| compound | symmetry | case | theory | remark | result | measured |
|---|---|---|---|---|---|---|
| cubic InCuAuCo | F-43m | -2.4% equibiaxial strain in (110) | DFT (LDA) | - | average volume per atom 14 Å3/atom | - |
| hexagonal Co3MnNb2 | P63/mmc | - | PET-OMat-S (machine-learned potential) | - | GH 99.66 GPa; E_VRH 255.6 GPa; elastic constant C11 333.7 GPa; elastic constant C12 118.8 GPa; elastic constant C13 122.1 GPa; elastic constant C33 370.3 GPa | - |
| alpha-Ga2O3 | - | -3% equibiaxial strain in (0001) | DFT (LDA) | - | electron effective mass 0.25 m_0 | Ga2O3 (alpha (corundum, rhombohedral), R-3c): electron mass 0.297 m_e (film, in the basal plane, infrared ellipsometry) |
| cubic diamond (C) | - | +1.5% equibiaxial strain in (111) | non-SCC DFTB (tight binding) | - | average volume per atom 6 Å3/atom | unstrained C (Fd-3m): volume 5.67 Å³/atom (303 K, diffraction) |
| WMo3O12 | Pm | +1.5% biaxial strain in the (001) plane, other dimensions held | DFT (LDA) | - | electron effective mass 1.09 m_0 | - |
| CoNiAl2 | P2/m | - | DFT-PBEsol | without LO-TO splitting | highest Γ-point phonon frequency 423 1/cm | - |
| orthorhombic Sc2BiN3 | Immm | - | DFT-PBE | - | average volume per atom 13 Å3/atom | - |
| MnHgSSe | P3m1 | at 2 GPa | DFT-PBE | - | maximum local spin moment 4.779 μ_B | - |
| monoclinic IrRuNa4O6 | C2 | under uniaxial strain of +1.5% in the [100] direction | MACE-MPA-0+D3(BJ) (machine-learned potential) | - | strain energy per atom 1.154 meV atom⁻¹; uniaxial stress (tension positive) 2.177 GPa | - |
| rhombohedral MgSO | R3 | - | HSE06@PBE | - | theoretical energy gap 3.3 eV | - |
| cubic SnS2 | Fd-3m | - | DFT-PBEsol | - | electron effective mass 0.40 m_0 | - |
| rhombohedral Mo2V2O11 | R-3m | under uniaxial strain of -0.5% in the [0001] direction | PBE+D3(BJ) | - | mean lateral strain ε_lat 0.059 % | - |